DFT results

## W4MoN5 in P-6m2, +1% uniaxial strain along [0001], other dimensions held
r2SCAN meta-GGA results
density of states within about 0.2 eV of the Fermi level: 0.520 states/eV per atom
energy relative to the unstrained cell: 2.096 meV/atom
uniaxial stress, positive in tension: 7.147 GPa

## YScInN3 in I4mm, -2% biaxial strain in the (100) plane
PET-OMAD-S (machine-learned potential) results
volume: 12 Å³/atom

## In3AlN4 in Pc, +1% biaxial strain in the (001) plane
DFT (PBEsol) results
energy relative to the unstrained cell: 2.096 meV/atom
mean in-plane stress, positive in tension: 2.609 GPa

## ordered Pd2Ge0.25Si0.75 in Pm, No. 6
DFT (PBEsol) results
energy of formation: -0.7 eV/atom

## Cu2ZrP2 in P-3m1, No. 164, uniaxially strained by +1.2% along [0001]
DFT (PBEsol) results
density of states within about 0.2 eV of the Fermi level: 0.150 states/eV per atom
energy relative to the unstrained cell: 1.211 meV/atom

## Ta6PtAl in Pm-3, No. 200
PET-OMAD-S (machine-learned potential) results
energy of formation: -0.3 eV/atom

## KFeSe2 in C2/c, No. 15, +2% (001) biaxial strain, out-of-plane dimension fixed
SevenNet-l3i5 (machine-learned potential) results
energy relative to the unstrained cell: 2.266 meV/atom
mean in-plane stress, positive in tension: 0.612 GPa

## KCo2In9 in P6/mmm, No. 191, P = 0.5 GPa
PET-MAD-S 1.6 (machine-learned potential) results
remark: without LO-TO splitting
top optical phonon: 268 cm-1

## Ho4Mn3Sb2Bi6 in P-4m2, No. 115
DFT (PBE) results
lattice constant a: 4.448 Å
lattice constant c: 20.06 Å

## Ba2SrTi3O9 in Cmmm, No. 65, uniaxially strained by -0.75% along [001]
DFT (PBE) results
energy relative to the unstrained cell: 0.602 meV/atom
uniaxial stress, positive in tension: -1.852 GPa

## Zn4S2SeTe in P3m1, P3m1 order with 40% unlike pairs
PET-OMat-S (machine-learned potential) results
volume: 23 Å³/atom

## NiFe in R-3m, No. 166, +0.8% biaxial strain parallel to (0001)
EAM (force field) results
volume: 11 Å³/atom
experiment: unstrained NiFe (P4/mmm): volume 11.49 Å³/atom (diffraction)

## B1 lanthanum monobismuthide
revPBE results
density of states within about 0.2 eV of the Fermi level: 0.135 states/eV per atom

## ordered W0.5Mo0.5Co3 in P-6m2, No. 187, uniaxially strained by +2% along [0001]
WC results
net moment: 0.2 μB/atom

## bcc elemental tantalum
DFT (PBEsol) results
lattice constant a: 3.283 Å
density: 16.98 g/cm³
mean distance to the nearest neighbour: 2.843 Å
shortest distance from Ta to another atom: 2.843 Å
experiment: a = 3.306 Å (cubic, powder), density 16.65 g/cm³ (bcc)

## IrMn in P4/mmm, No. 123, uniaxially strained by +1.5% along [110]
DFT-LDA results
remark: doubtful
net moment: 0.4 μB/atom

## ordered Zr0.5Ti0.5MoSi2 in Pmm2, No. 25, uniaxially strained by +2% along [001]
r2SCAN meta-GGA results
lattice constant a: 3.039 Å
lattice constant b: 7.779 Å
lattice constant c: 5.384 Å
density: 5.784 g/cm³
mean distance to the nearest neighbour: 2.567 Å
shortest distance from Mo to its first shell of neighbours: 2.492 Å

## AgCrS2 in R3m, +1% biaxial strain in the (0001) plane
PET-OMat-S (machine-learned potential) results
lowest optical phonon at the zone centre (negative if imaginary): 28.06 cm⁻¹

## Ag3In2Sn in P4/mmm, No. 123, uniaxially strained by +0.75% along [100]
DFT-LDA results
density of states within about 0.2 eV of the Fermi level: 0.368 states/eV per atom
energy relative to the unstrained cell: 0.141 meV/atom
uniaxial stress, positive in tension: 0.316 GPa

## Lu2MnPtO6 in P2_1/c, No. 14
PBE+U results
computed gap between filled and empty bands at the mesh's k-points, which can be wider than the band gap (0 if under 0.1 eV): 1.64 eV

## SrPbTi2O6 in Pmn21
DFT (PBE) results
remark: doubtful
mean electron mass: 0.66 m_e

## lanthanum copper oxysulfide (LaCuOS) in P4/nmm, No. 129
PET-OMat-S (machine-learned potential) results
volume: 17 Å³/atom
experiment: volume 17.00 Å³/atom (diffraction)

## tungsten(IV) sulfide (WS2), free-standing 2D crystal, +4.5% uniaxial strain along the shortest lattice vector
WC results
electron affinity: 4.2 eV

## Zr2TiN3 in P21/m, -1% biaxial strain in the (010) plane
DFT (PBEsol) results
density of states within about 0.4 eV of the Fermi level: 0.353 states/eV per atom
energy relative to the unstrained cell: 3.923 meV/atom
mean in-plane stress, positive in tension: -5.565 GPa